1. 21R-SiC in R3m, +0.8% biaxial strain in the (0001) plane: PET-MAD-S 1.6 (machine-learned potential) V/N 10.5 Å³ per atom; vs experimental value: unstrained SiC (P3m1): volume = 10.33 Å³/atom (diffraction)